W<sub>2</sub>Mo in Cmme
functional: EAM (force field)
atomic volume: 15.8 Å³ per atom

Gd<sub>2</sub>AuSn<sub>4</sub> in P-4m2
functional: PBE
total magnetic moment per atom: 2.00 μB/atom

ordered Sn<sub>0.5</sub>Ge<sub>0.5</sub>O<sub>2</sub> in F-43m, on the lattice of TiGeO4
functional: PBE
remark: without LO-TO splitting
maximum zone-center phonon frequency (no LO-TO splitting): 1129 cm⁻¹

Pt<sub>3</sub>CoSi<sub>4</sub> in Pm
functional: PET-OMat-S (machine-learned potential)
heat of formation: -0.64 eV per atom

TiWNi3Al3 in R3m
functional: PBEsol
atomic volume: 13.1 Å³ per atom

ZnBi<sub>2</sub>SnO<sub>6</sub> in R3
functional: r2SCAN
remark: doubtful: it includes the strain energy of another functional's geometry
heat of formation: -1.56 eV per atom

cubic BaTiO<sub>3</sub>
functional: GW (G0W0 from PBEsol)
theoretical E<sub>g</sub> (direct): 3.294 eV
lab value: band gap 3.41 eV (thermal gap from high-temperature equilibrium conductivity (above 600 C), conductivity minimum vs PO2)

HfWO<sub>5</sub> in Pmn2<sub>1</sub>, on the lattice of TiWO5
functional: HSE03
theoretical E<sub>g</sub> (direct): 1.984 eV

WZrS<sub>3</sub>Se in P3m1, at 4 GPa
functional: GFN1-xTB (tight binding)
atomic volume: 18.3 Å³ per atom

hcp Lu
functional: r2SCAN
atomic volume: 29.0 Å³ per atom
lab value: volume 29.50 Å³/atom (diffraction)

Ta<sub>2</sub>O<sub>5</sub> in Pbam
functional: PBE
remark: doubtful: it includes the strain energy of another functional's geometry
heat of formation: -2.89 eV per atom
lab value: Ta2O5 (phase not stated): formation enthalpy -2100 kJ/mol (298 K)

NbZr<sub>2</sub>SiO<sub>8</sub> in I-4
functional: r2SCAN
remark: doubtful: it includes the strain energy of another functional's geometry
heat of formation: -3.25 eV per atom

ordered K<sub>0.5</sub>Cs<sub>0.5</sub>Cl<sub>0.5</sub>I<sub>0.5</sub> in P4/mmm, at 0.5 GPa
functional: GLLB-SC
theoretical E<sub>g</sub> (direct): 7.817 eV

MoSeTe, 2D slab, +0.5% biaxial strain in its plane
functional: HSE06
theoretical band gap: 1.75 eV

Ge3As4 in P-43m
functional: PBE
ν<sub>VRH</sub>: 0.253
aggregate compressional wave velocity V<sub>P</sub>: 4.089 km s⁻¹
transverse elastic wave velocity in the polycrystal: 2.350 km s⁻¹
Debye temperature derived from elastic moduli: 269.2 K

GdYN<sub>2</sub> in P-6m2, at 15 GPa
functional: PBEsol
largest atomic spin magnetic moment: 6.737 Bohr magnetons

ordered W<sub>0.5</sub>Mo<sub>0.5</sub>S<sub>1.5</sub>Se<sub>0.5</sub>, 2D slab, -0.8% uniaxial strain in its plane, at right angles to a shortest lattice vector
functional: r2SCAN
CBM effective mass: 0.40 mₑ

RuRhAl<sub>2</sub> in Pm
functional: r2SCAN
heat of formation: -1.00 eV per atom

Sn<sub>3</sub>S<sub>4</sub>Se<sub>2</sub> in C2/m, C2/m order with 44% unlike pairs
functional: SevenNet-0 (machine-learned potential)
remark: doubtful: it includes the strain energy of another functional's geometry
ΔE relative to the C2/m ordered structure (39% unlike pairs): 1.049 meV/atom

V<sub>2</sub>Ti<sub>2</sub>CN<sub>3</sub> in Pmm2
functional: PET-MAD-S 1.6 (machine-learned potential)
atomic volume: 9.2 Å³ per atom

ordered W<sub>0.5</sub>Mo<sub>0.5</sub>SSe in P3m1, -0.5% biaxial strain in the (0001) plane
functional: PBE+D3(BJ)
CBM effective mass: 0.50 mₑ

PdCuP in P-62m
functional: PBEsol
density: 8.425 g/cm³
nearest-neighbor distance averaged over all atoms: 2.370 Å
lattice parameter a: 6.049 Å
unit-cell edge length c: 3.750 Å
mean bond length between the Cu site and its 12 nearest neighbours: 2.638 Å

zinc-blende Sn<sub>0.5</sub>Ge<sub>0.5</sub>
functional: r2SCAN
remark: doubtful: it includes the strain energy of another functional's geometry
heat of formation: 0.04 eV per atom

wolframite-type ScNbO4 in P2/c, +1% biaxial strain in the (001) plane
functional: PET-OMAD-S (machine-learned potential)
energy relative to the unstrained structure: 2.078 meV/atom
mean biaxial stress (tension positive): 2.818 GPa